DFT results

MgS₄SeZn₄ (R3m), -0.75% uniaxial strain along [1-100] / LDA / volume per atom 19.8 A^3/atom
2H-Se₂W (P6₃/mmc), +0.8% uniaxial strain along [1-100] / PBE+D3(BJ) / volume per atom 19.9 A^3/atom [measured: unstrained Se2W (P63/mmc): volume 20.15 Å³/atom (diffraction)]